DFT results

crystal; symmetry; case; observed; functional; remark; result
monoclinic CGe₅SiSn; Cm; -; -; PBEsol; -; mean atomic volume 20.4 Å^3/atom
hexagonal GaRuY; P6̄m2; -; -; PET-OMAD-S (machine-learned potential); -; "c44 43.82 GPa; ν (Hill average) 0.350; longitudinal wave velocity of the polycrystalline aggregate 4.527 km/s; transverse elastic wave velocity in the polycrystal 2.172 km/s; elastic Debye temperature θ_D 272.7 K"
orthorhombic Ca₂O₄Sn; Pbam; under 9 GPa; Ca2O4Sn (Pbam) at ambient pressure: volume = 13.02 Å³/atom (diffraction); HSE06; -; mean atomic volume 12.2 Å^3/atom
tetragonal C₆V₅Zr; P4/mmm; -; -; PET-MAD-S 1.6 (machine-learned potential); -; "Voigt–Reuss–Hill shear modulus 150.9 GPa; Hill-averaged Young's modulus 371.4 GPa; c11 419.3 GPa; c12 166.7 GPa; c13 92.12 GPa; c33 525.0 GPa"
cubic FeRuSiZr; F4̄3m; -; -; AM05; doubtful: the gap is so narrow that the bands may be inverted; hole effective mass (harmonic mean over directions) 0.204 m₀
orthorhombic ordered GeS₀.₅Te₀.₅; Pmn2₁; -; -; rVV10; -; mean atomic volume 26.3 Å^3/atom
Mg2Cd2TeS3; Cm; -; -; PBEsol; doubtful; "relative permittivity ε_r (electronic contribution, averaged over directions) 5.711; directionally averaged long-wavelength refractive index 2.390"
orthorhombic C₃HfNTi₃; Amm2; -; -; r2SCAN; -; "λ 0.383; electronic mean free path at T = 300 K 9.338 nm"
orthorhombic BeTe₂Zn; Pmn2₁; under uniaxial strain of -1.2% in the [001] direction; -; r2SCAN; without LO-TO splitting; top zone-centre optical mode 480 cm^-1
Ga5As2Sb3; Imm2; -; -; r2SCAN; -; "D_calc 5.457 g/cm3; nearest-neighbor distance averaged over all atoms 2.522 angstrom; a-axis length 4.209 angstrom; lattice constant b 21.01 angstrom; unit-cell parameter c 5.944 angstrom; mean distance between the gallium site and the 4 closest atoms 2.577 angstrom"
orthorhombic Ag₂InZn; Cmmm; -; -; r2SCAN; -; mean atomic volume 17.9 Å^3/atom
tetragonal NbNi; P4/nmm; -; -; PBEsol+DMFT; -; "largest persistent d-electron local moment in the paramagnet 0.121 μ_B; highest instantaneous on-site magnetic moment of the d electrons 1.752 μ_B; quasiparticle mass enhancement 1.200"
monoclinic Co₄PdPt; P2/m; -; -; r2SCAN; -; net magnetization 1.35 μB/atom
rhombohedral Cd₄S₂Se₃Zn; R3m; -1% equibiaxial strain in (0001); -; Stillinger-Weber (force field); without LO-TO splitting; top zone-centre optical mode 414 cm^-1
hexagonal Cu₃Sn; P6₃/mmc; +1.5% equibiaxial strain in (112̄0); -; PET-MAD-S 1.6 (machine-learned potential); -; frequency of the lowest Γ-point optical mode (negative values denote imaginary frequencies) 69.47 cm^-1
trigonal HfS₂SnTe₂; P3̄m1; -; -; r2SCAN+rVV10; -; enthalpy of formation -0.75 eV/atom